Calculated properties

crystal & space group & case & theory & result & observed \\
\hline
WMo7N8 & Cm & at 9 GPa & PBE & a-axis length 9.858 angstrom; b-axis lattice constant 5.676 angstrom; lattice parameter c 5.642 angstrom; density 10.18 g/cm³; nearest-neighbor distance averaged over all atoms 2.140 angstrom; distance from tungsten to the closest atom in its first coordination shell 2.155 angstrom & - \\
Eu4Al2Si3 & P63/mmc & - & PBE+U & a-axis length 5.713 angstrom; lattice parameter c 16.30 angstrom & - \\
ScFeGa & Amm2 & - & PBE & a-axis length 8.361 angstrom; b-axis lattice constant 5.156 angstrom; lattice parameter c 8.766 angstrom & - \\
MoCoNiSi3 & R3m & +1.6% (0001) biaxial strain & PBEsol & a-axis length 3.839 angstrom; lattice parameter c 19.25 angstrom; density 6.039 g/cm³; nearest-neighbor distance averaged over all atoms 2.349 angstrom; distance from nickel to the closest atom in its first coordination shell 2.349 angstrom; longest Ni bond length in the first coordination shell 2.481 angstrom & - \\
rock-salt ZrN & Fm-3m & - & PBEsol & a-axis length 4.544 angstrom; density 7.450 g/cm³; nearest-neighbor distance averaged over all atoms 2.272 angstrom & a = 4.567 Å (NaCl type), density = 7.35 g/cm³ (fcc) \\
nevskite (bismuth monoselenide) & P-3m1 & +1.6% (0001) biaxial strain & PBE+D3(BJ) & a-axis length 4.285 angstrom; lattice parameter c 22.18 angstrom; density 8.134 g/cm³; nearest-neighbor distance averaged over all atoms 2.946 angstrom; distance from selenium to the closest atom in its first coordination shell 2.883 angstrom; longest Se bond length in the first coordination shell 3.100 angstrom & unstrained BiSe (P-3m1): a = 5.99 Å (298 K); unstrained BiSe (hexagonal, P-3m1): density = 8.4 g/cm³ \\
VNbO4 & P-421m & - & PBEsol & a-axis length 4.678 angstrom; lattice parameter c 5.896 angstrom; density 5.349 g/cm³; nearest-neighbor distance averaged over all atoms 1.964 angstrom; distance from niobium to the closest atom in its first coordination shell 1.955 angstrom; longest Nb bond length in the first coordination shell 2.037 angstrom & - \\
InGaNAs & P3m1 & - & PBEsol & a-axis length 3.745 angstrom; lattice parameter c 12.45 angstrom; density 6.005 g/cm³; nearest-neighbor distance averaged over all atoms 2.193 angstrom; distance from arsenic to the closest atom in its first coordination shell 2.362 angstrom; longest As bond length in the first coordination shell 2.671 angstrom & - \\
carbon dioxide (CO2) & P6222 & pressurized to 6 GPa & r2SCAN & a-axis length 4.209 angstrom; lattice parameter c 4.603 angstrom; density 3.104 g/cm³; nearest-neighbor distance averaged over all atoms 1.376 angstrom; distance from carbon to the closest atom in its first coordination shell 1.376 angstrom; longest C bond length in the first coordination shell 1.376 angstrom & CO2 (cubic, Pa-3) at ambient pressure: density = 1.56 g/cm³ (194 K) \\
ordered BiIn0.5Ga0.5O3 & P-6m2 & pressurized to 4.5 GPa & PBEsol & a-axis length 3.638 angstrom; lattice parameter c 12.16 angstrom; density 8.317 g/cm³; nearest-neighbor distance averaged over all atoms 2.073 angstrom; distance from indium to the closest atom in its first coordination shell 2.099 angstrom; longest In bond length in the first coordination shell 2.101 angstrom & - \\
cubic cesium silver indium chloride & - & -2% [111] uniaxial strain & PBEsol & a-axis length 10.36 angstrom; density 4.189 g/cm³; nearest-neighbor distance averaged over all atoms 2.761 angstrom; distance from silver to the closest atom in its first coordination shell 2.652 angstrom; longest Ag bond length in the first coordination shell 2.652 angstrom; average Poisson strain 0.705 % & unstrained Cs2AgInCl6 (cubic double perovskite (elpasolite), Fm-3m): a = 10.47 Å (300 K, powder XRD) \\
Cd3S2Se & Cm & -1.5% (100) biaxial strain & PBEsol & a-axis length 15.69 angstrom; b-axis lattice constant 4.126 angstrom; lattice parameter c 9.809 angstrom; density 5.193 g/cm³; nearest-neighbor distance averaged over all atoms 2.534 angstrom; distance from cadmium to the closest atom in its first coordination shell 2.513 angstrom & - \\
Mg2ZnO3 & P-3m1 & - & PBEsol & a-axis length 3.476 angstrom; lattice parameter c 12.77 angstrom; density 4.025 g/cm³; nearest-neighbor distance averaged over all atoms 2.007 angstrom; distance from oxygen to the closest atom in its first coordination shell 2.007 angstrom; longest O bond length in the first coordination shell 2.179 angstrom & - \\
BeGeP2 & I-42d & -3% uniaxial strain along [001] & PBEsol & a-axis length 5.219 angstrom; lattice parameter c 10.08 angstrom; density 3.473 g/cm³; nearest-neighbor distance averaged over all atoms 2.194 angstrom; distance from germanium to the closest atom in its first coordination shell 2.324 angstrom; longest Ge bond length in the first coordination shell 2.324 angstrom & - \\
CuIn2Sn2 & C2/c & -0.5% (100) biaxial strain & PBEsol & a-axis length 6.426 angstrom; b-axis lattice constant 11.44 angstrom; lattice parameter c 6.189 angstrom; density 7.753 g/cm³; nearest-neighbor distance averaged over all atoms 2.703 angstrom; distance from tin to the closest atom in its first coordination shell 2.687 angstrom & - \\
Au5Ga & R32 & +1% (11-20) biaxial strain & PBEsol & a-axis length 5.012 angstrom; lattice parameter c 14.16 angstrom; density 17.28 g/cm³; nearest-neighbor distance averaged over all atoms 2.845 angstrom; distance from gallium to the closest atom in its first coordination shell 2.839 angstrom; longest Ga bond length in the first coordination shell 2.932 angstrom & - \\
Sn2MnO4 & Fd-3m & - & PBE+U & a-axis length 9.422 angstrom & - \\
ordered Zr0.75Ti0.25O2 & Amm2 & - & PBEsol & a-axis length 3.541 angstrom; b-axis lattice constant 7.062 angstrom; lattice parameter c 10.35 angstrom; density 5.767 g/cm³; nearest-neighbor distance averaged over all atoms 2.008 angstrom & - \\
Ti3V2CN4 & R3m & pressurized to 12 GPa & PBEsol & a-axis length 2.911 angstrom; lattice parameter c 35.65 angstrom; density 5.970 g/cm³; nearest-neighbor distance averaged over all atoms 2.047 angstrom; distance from nitrogen to the closest atom in its first coordination shell 2.028 angstrom; longest N bond length in the first coordination shell 2.086 angstrom & - \\
CdZrCSe & P3m1 & +2% [0001] uniaxial strain & PBE & a-axis length 4.014 angstrom; lattice parameter c 6.722 angstrom; density 5.215 g/cm³; nearest-neighbor distance averaged over all atoms 2.231 angstrom; distance from cadmium to the closest atom in its first coordination shell 2.342 angstrom; longest Cd bond length in the first coordination shell 2.342 angstrom & - \\
V6GaSi & Pm-3 & - & PBEsol & a-axis length 4.687 angstrom; density 6.505 g/cm³; nearest-neighbor distance averaged over all atoms 2.356 angstrom; distance from silicon to the closest atom in its first coordination shell 2.604 angstrom; longest Si bond length in the first coordination shell 2.604 angstrom & - \\
La3Mn5HfO14 & P321 & - & PBE+U & a-axis length 8.327 angstrom; lattice parameter c 5.409 angstrom & - \\
ScInAlN3 & C2/m & - & PBEsol & a-axis length 16.27 angstrom; b-axis lattice constant 3.128 angstrom; lattice parameter c 5.330 angstrom; density 5.925 g/cm³; nearest-neighbor distance averaged over all atoms 2.151 angstrom; lattice parameter β (conventional cell) 109.0 deg & - \\
Hf3Co3Ge2Si & P21/m & - & PBE & a-axis length 6.412 angstrom; b-axis lattice constant 3.798 angstrom; lattice parameter c 11.05 angstrom; lattice parameter β (conventional cell) 90.30 deg & - \\
MnP-type PdGe & Pnma & - & PBE & a-axis length 5.870 angstrom; b-axis lattice constant 3.556 angstrom; lattice parameter c 6.341 angstrom; density 8.986 g/cm³; nearest-neighbor distance averaged over all atoms 2.519 angstrom; shortest Pd nearest-neighbor distance 2.519 angstrom & a = 5.8, b = 3.5 Å (powder, X-ray diffraction, on the paper's own axes) \\
Na4TeO5 & P-1 & pressurized to 12 GPa & PBE & a-axis length 5.522 angstrom; b-axis lattice constant 5.477 angstrom; lattice parameter c 8.281 angstrom; density 4.497 g/cm³; nearest-neighbor distance averaged over all atoms 2.057 angstrom; distance from oxygen to the closest atom in its first coordination shell 1.903 angstrom & Na4TeO5 (P-1): a = 5.563, b = 5.714, c = 8.462 Å (on the paper's own axes) \\
VSnSe4 & P-3m1 & -1% [11-20] uniaxial strain & PBE+D3(BJ) & a-axis length 3.649 angstrom; lattice parameter c 23.41 angstrom; density 6.014 g/cm³; nearest-neighbor distance averaged over all atoms 2.606 angstrom; distance from vanadium to the closest atom in its first coordination shell 2.531 angstrom; longest V bond length in the first coordination shell 2.553 angstrom & - \\
GaVC2 & Cm & - & PBEsol & a-axis length 25.95 angstrom; b-axis lattice constant 3.278 angstrom; lattice parameter c 5.570 angstrom; density 5.081 g/cm³; nearest-neighbor distance averaged over all atoms 1.901 angstrom; lattice parameter β (conventional cell) 93.68 deg & - \\
NbW & Cmmm & -1.5% [010] uniaxial strain & PBEsol & a-axis length 3.212 angstrom; b-axis lattice constant 4.448 angstrom; lattice parameter c 4.582 angstrom; density 14.04 g/cm³; nearest-neighbor distance averaged over all atoms 2.743 angstrom; distance from tungsten to the closest atom in its first coordination shell 2.743 angstrom & - \\
ilmenite zinc metastannate & - & +1% (0001) biaxial strain & PBEsol & a-axis length 5.369 angstrom; lattice parameter c 13.91 angstrom; density 6.659 g/cm³; nearest-neighbor distance averaged over all atoms 2.042 angstrom; distance from zinc to the closest atom in its first coordination shell 2.037 angstrom; longest Zn bond length in the first coordination shell 2.303 angstrom & unstrained ZnSnO3 (R-3): a = 5.284, c = 14.091 Å (powder, X-ray diffraction) \\
CoIr2NiSi4 & Pm & pressurized to 12 GPa & PBE & a-axis length 5.428 angstrom; b-axis lattice constant 2.983 angstrom; lattice parameter c 6.167 angstrom; density 10.22 g/cm³; nearest-neighbor distance averaged over all atoms 2.314 angstrom; distance from silicon to the closest atom in its first coordination shell 2.276 angstrom & - \\
PdAuAg6 & P4/mmm & -2.4% (001) biaxial strain & r2SCAN & a-axis length 3.984 angstrom; lattice parameter c 8.433 angstrom; density 11.79 g/cm³; nearest-neighbor distance averaged over all atoms 2.817 angstrom; distance from palladium to the closest atom in its first coordination shell 2.817 angstrom; longest Pd bond length in the first coordination shell 2.876 angstrom & - \\